DFT results

formula  space group  system  measured  functional  remark  result
SnPbSi2Ge4  Fmm2, orthorhombic  (001) in-plane biaxial strain of -3%  -  PBEsol  -  density of electronic states g(E) within roughly 0.2 eV on either side of the Fermi level 0.058 states/eV per atom; total energy per atom referenced to zero strain 16.02 meV/atom; average in-plane stress (σxx + σyy)/2 (tensile > 0) -3.433 GPa
TiGeSi  C2/c, monoclinic  +0.5% axial strain in the [100] direction  -  PBEsol  -  density of electronic states g(E) within roughly 0.2 eV on either side of the Fermi level 0.368 states/eV per atom
HfTaCSn  P3m1, trigonal  -  -  PBEsol  -  density of electronic states g(E) within roughly 0.2 eV on either side of the Fermi level 0.649 states/eV per atom
Li2CuAs  Fm-3m, cubic  using the Li2CuSb cell parameters  -  WC  -  density of electronic states g(E) within roughly 0.2 eV on either side of the Fermi level 0.341 states/eV per atom; avg. Fermi velocity vF 5.354 10⁵ m/s
TiZrSe2Te2  -  2D form, using the HfZrSe2Te2 cell parameters  -  LDA  doubtful  density of electronic states g(E) within roughly 0.2 eV on either side of the Fermi level 0.255 states/eV per atom
SiH4  Cmcm, orthorhombic  -  -  r²SCAN+rVV10  -  density of electronic states g(E) within roughly 0.2 eV on either side of the Fermi level 0.117 states/eV per atom
IrPdSi2  Pmn21  +3% biaxial strain in the (001) plane  -  r²SCAN  -  density of electronic states g(E) within roughly 0.2 eV on either side of the Fermi level 0.162 states/eV per atom; total energy per atom referenced to zero strain 26.15 meV/atom; average in-plane stress (σxx + σyy)/2 (tensile > 0) 9.170 GPa
In2Al2AsSb3  Imm2, orthorhombic  at a pressure of 1 GPa  -  PBE  -  density of electronic states g(E) within roughly 0.2 eV on either side of the Fermi level 0.489 states/eV per atom
rock salt NbC  -  -  shear modulus = 198 GPa (room-temperature experiment of Brown et al. 1966), Young's modulus = 580 GPa, C11 = 620 GPa (rock salt, single crystal), C12 = 200 GPa (rock salt, single crystal)  PBE  -  density of electronic states g(E) within roughly 0.2 eV on either side of the Fermi level 0.370 states/eV per atom; avg. Fermi velocity vF 8.027 10⁵ m/s; GH 212.0 GPa; E_Hill 515.9 GPa; c11 673.9 GPa; c12 118.1 GPa
VTaNbC3  P3m1, trigonal  -  -  MS2  -  density of electronic states g(E) within roughly 0.2 eV on either side of the Fermi level 0.382 states/eV per atom
NiCu  Pm-3m, cubic  -  -  r²SCAN  doubtful  density of electronic states g(E) within roughly 0.2 eV on either side of the Fermi level 1.143 states/eV per atom; spin polarisation near the Fermi level -74.25 %
MoHfCN  P4/mmm  -  -  LDA (VWN)  -  density of electronic states g(E) within roughly 0.2 eV on either side of the Fermi level 0.592 states/eV per atom; avg. Fermi velocity vF 5.370 10⁵ m/s
Ni  Fm-3m  -  ordered moment = 0.6 μB (fcc, for Ni, 0 K, neutron diffraction)  PBEsol  -  density of electronic states g(E) within roughly 0.2 eV on either side of the Fermi level 1.717 states/eV per atom; avg. Fermi velocity vF 2.781 10⁵ m/s; spin polarisation near the Fermi level -79.16 %; maximum spin magnetic moment on a single atom 0.656 μB
Fe3TeO6  R3, rhombohedral  -  -  PBEsol  -  density of electronic states g(E) within roughly 0.2 eV on either side of the Fermi level 0.700 states/eV per atom; spin polarisation near the Fermi level -46.28 %; maximum spin magnetic moment on a single atom 3.387 μB
GeC  P-6m2  -  -  PBEsol  doubtful  density of electronic states g(E) within roughly 0.2 eV on either side of the Fermi level 0.384 states/eV per atom
Hf3TiSe4Te4  -  sheet  -  PBE  -  density of electronic states g(E) within roughly 0.2 eV on either side of the Fermi level 0.235 states/eV per atom
NaCl-type ZnTe  -  -  -  PBE  -  density of electronic states g(E) within roughly 0.2 eV on either side of the Fermi level 0.504 states/eV per atom; avg. Fermi velocity vF 6.293 10⁵ m/s
Rh3Cu  Pmmm, orthorhombic  -  -  PBEsol  -  density of electronic states g(E) within roughly 0.2 eV on either side of the Fermi level 1.281 states/eV per atom; avg. Fermi velocity vF 2.842 10⁵ m/s; GH 122.4 GPa; E_Hill 318.5 GPa; Poisson's ratio (Voigt–Reuss–Hill average) 0.301; polycrystalline longitudinal elastic wave velocity vl 6.043 km/s
HfNiGe2Si2  C2, monoclinic  at a pressure of 5 GPa  -  PBEsol  -  density of electronic states g(E) within roughly 0.2 eV on either side of the Fermi level 0.530 states/eV per atom
NbWSSe3  P3m1, trigonal  (0001)-plane biaxial strain: +2%, cell clamped out of plane  -  r²SCAN+D3(BJ)  -  density of electronic states g(E) within roughly 0.2 eV on either side of the Fermi level 0.493 states/eV per atom; total energy per atom referenced to zero strain 11.52 meV/atom; average in-plane stress (σxx + σyy)/2 (tensile > 0) 4.435 GPa
Pb3C2Ge  I-4m2, tetragonal  -  -  LDA  -  density of electronic states g(E) within roughly 0.2 eV on either side of the Fermi level 0.181 states/eV per atom
Al4AsN3  Cm  -  -  r²SCAN  -  density of electronic states g(E) within roughly 0.2 eV on either side of the Fermi level 0.027 states/eV per atom
PtTe  P63/mmc, hexagonal  -  -  LDA  doubtful  density of electronic states g(E) within roughly 0.2 eV on either side of the Fermi level 0.576 states/eV per atom; avg. Fermi velocity vF 6.038 10⁵ m/s
HfWSe2Te2  -  2D form  -  r²SCAN  -  density of electronic states g(E) within roughly 0.2 eV on either side of the Fermi level 0.567 states/eV per atom
TiW2HfSi4  Pmm2, orthorhombic  (001) in-plane biaxial strain of +2.4%  -  PBE  -  density of electronic states g(E) within roughly 0.2 eV on either side of the Fermi level 0.421 states/eV per atom
MnMoN2  P63/mmc, hexagonal  -  -  PBEsol  -  density of electronic states g(E) within roughly 0.2 eV on either side of the Fermi level 0.441 states/eV per atom; maximum spin magnetic moment on a single atom 2.033 μB
Ge5Sn  I-4m2, tetragonal  uniaxially strained by +1.5% along [001], zero transverse strain  -  PBEsol  -  density of electronic states g(E) within roughly 0.2 eV on either side of the Fermi level 0.053 states/eV per atom; total energy per atom referenced to zero strain 1.605 meV/atom; uniaxial stress σ (positive in tension) 1.474 GPa
L21 Rh2CuSn  -  -  -  PBEsol  -  density of electronic states g(E) within roughly 0.2 eV on either side of the Fermi level 0.386 states/eV per atom; avg. Fermi velocity vF 5.192 10⁵ m/s
RhPtCu6  P-6m2  +1% biaxial strain in the (10-10) plane  -  PBEsol  -  density of electronic states g(E) within roughly 0.2 eV on either side of the Fermi level 0.576 states/eV per atom
Zn3Ge2  P4/mbm, tetragonal  at a pressure of 16 GPa  -  rSCAN  -  density of electronic states g(E) within roughly 0.2 eV on either side of the Fermi level 0.301 states/eV per atom
BiCo6InN2  P4/mmm  -  -  PBEsol  -  density of electronic states g(E) within roughly 0.2 eV on either side of the Fermi level 0.768 states/eV per atom; spin polarisation near the Fermi level -57.28 %; maximum spin magnetic moment on a single atom 1.026 μB
Co2Ni2SnGe  P3m1, trigonal  at a pressure of 5 GPa  -  LDA  -  density of electronic states g(E) within roughly 0.2 eV on either side of the Fermi level 0.852 states/eV per atom